Calculated properties

Ni₃CdCs₄F₁₂ in R3̄m, platinum-on-nickel substitution (site 1 of 2), 1 in 6
functional: hybrid DFT (HSE06)
computed widest gap near the Fermi level: 3.754 eV
computed gap between filled and empty levels: 3.754 eV
net spin moment of the cell: 12 μB
largest spin moment on one atom: 1.786 μB

Zn₃Hg₂Se₃Te₂ in Cm, iron-on-zinc substitution (site 1 of 3), 1 in 9
functional: HSE12
computed widest gap near the Fermi level: 1.052 eV
computed gap between filled and empty levels: 1.052 eV
net spin moment of the cell: 4 μB
largest spin moment on one atom: 3.590 μB

HgCd₂Mg₃S₆ in Cm
functional: sX-LDA
computed widest gap near the Fermi level: 2.142 eV
computed gap between filled and empty levels: 2.142 eV

orthorhombic CuGeO3 in Pmma, C substituting for Ge, 1 in 6
functional: ωB97X
remark: not the ground state
computed widest gap near the Fermi level: 8.498 eV
computed gap between filled and empty levels: 8.498 eV
net spin moment of the cell: 6 μB
largest spin moment on one atom: 0.752 μB
measured: undoped CuGeO3 (Pmma): optical gap = 3.5 eV (roughly, at an unstated temperature, from the absorption edge)

In2Te5(I) in Cc
functional: GW (G₀W₀@r2SCAN)
computed widest gap near the Fermi level: 1.423 eV
computed gap between filled and empty levels: 1.423 eV

Hg₂MgTe₃ in Cm
functional: HISS
computed widest gap near the Fermi level: 1.426 eV
computed gap between filled and empty levels: 1.426 eV

HgMnC₄N₄S₄ in I4̄
functional: mTASK
computed widest gap near the Fermi level: 3.093 eV
computed gap between filled and empty levels: 3.093 eV

CdNa₄As₂ in R3̄m, neutral sodium vacancy (10-fold site), 28-atom cell
functional: DFT (r2SCAN)
computed widest gap near the Fermi level: 0.916 eV
computed gap between filled and empty levels: 0.000 eV

ZnFr₄P₂ in R3̄m, neutral zinc vacancy, 28-atom cell
functional: DFT (r2SCAN)
computed widest gap near the Fermi level: 0.317 eV
computed gap between filled and empty levels: 0.275 eV

LiInPb2O6 in R3
functional: hybrid DFT (HSE06)
computed widest gap near the Fermi level: 1.663 eV
computed gap between filled and empty levels: 1.663 eV

cupric hexafluorosilicate in P1̄, oxygen-on-fluorine substitution (site 1 of 3), 16.7% O
functional: hybrid DFT (HSE06)
computed widest gap near the Fermi level: 3.535 eV
computed gap between filled and empty levels: 3.535 eV
net spin moment of the cell: 2 μB
largest spin moment on one atom: 0.857 μB

bismuth tetroxide in Pnna
functional: N12
computed widest gap near the Fermi level: 1.237 eV
computed gap between filled and empty levels: 1.237 eV
measured: BiO2 (C2/c): optical gap = 2.0 eV (at an unstated temperature)

β-gallium(II) selenide, tellurium-on-selenium substitution, 1 in 16
functional: PBEsol+D3(BJ)
computed widest gap near the Fermi level: 0.841 eV
computed gap between filled and empty levels: 0.841 eV
measured: undoped GaSe (P63/mmc): band gap = 1.94 eV (photoconductivity onset)

Sc₂Br₂Cl in C2/m
functional: DD-RSH-CAM
computed widest gap near the Fermi level: 1.596 eV
computed gap between filled and empty levels: 1.596 eV

CdSnO3 in Pnma, Se substituting for O (3-fold site), 4.17% Se
functional: hybrid DFT (HSE06)
computed widest gap near the Fermi level: 1.653 eV
computed gap between filled and empty levels: 1.653 eV
measured: undoped CdSnO3 (Pnma): band gap = 3.0 eV (powder)

ZnHgCd₂Te₄ in Pm, copper-on-mercury substitution, 1 in 4
functional: DFT (r2SCAN)
computed widest gap near the Fermi level: 0.815 eV
computed gap between filled and empty levels: 0.000 eV

strontium aluminum niobate in Fm3̄m, lutetium-on-strontium substitution, 1 in 8
functional: DSH
computed widest gap near the Fermi level: 4.774 eV
computed gap between filled and empty levels: 0.000 eV
largest spin moment on one atom: 0.223 μB

Cd₂SeTe in Pmm2, neutral tellurium vacancy (site 1 of 3), 24-atom cell
functional: hybrid DFT (HSE06)
computed widest gap near the Fermi level: 1.403 eV
computed gap between filled and empty levels: 1.403 eV

VCu₃S₂Te₂ in Cmm2, neutral copper on the sulfur site, 32-atom cell
functional: hybrid DFT (HSE06)
computed widest gap near the Fermi level: 0.864 eV
computed gap between filled and empty levels: 0.864 eV
net spin moment of the cell: 1 μB
largest spin moment on one atom: 1.192 μB

Mg5MnS6 in C2/m, Se substituting for S (site 1 of 2), 4.17% Se
functional: hybrid DFT (HSE06)
computed widest gap near the Fermi level: 3.038 eV
computed gap between filled and empty levels: 3.038 eV
net spin moment of the cell: 20 μB
largest spin moment on one atom: 4.579 μB

fergusonite yttrium niobate, indium-on-yttrium substitution, 1 in 4
functional: hybrid DFT (HSE06)
computed widest gap near the Fermi level: 4.727 eV
computed gap between filled and empty levels: 4.727 eV
measured: undoped YNbO4 (monoclinic fergusonite, C2/c): band gap = 4.55 eV (powder, UV-vis diffuse reflectance)

SnPb₄Se₄Te in Cm, neutral selenium on the lead site (site 3 of 4), 30-atom cell
functional: hybrid DFT (HSE06)
computed widest gap near the Fermi level: 0.299 eV
computed gap between filled and empty levels: 0.284 eV
net spin moment of the cell: 2 μB
largest spin moment on one atom: 0.635 μB
measured: undoped SnPb4Se4Te (alloy, Fm-3m): band gap = 0.14 eV (300 K, handbook value)

Na4AuCoO5 in Cmcm
functional: hybrid DFT (HSE06)
computed widest gap near the Fermi level: 3.695 eV
computed gap between filled and empty levels: 3.695 eV
largest spin moment on one atom: 2.941 μB

Hg₂Cd₃Se₄Te in P1
functional: hybrid DFT (HSE06)
computed widest gap near the Fermi level: 0.548 eV
computed gap between filled and empty levels: 0.548 eV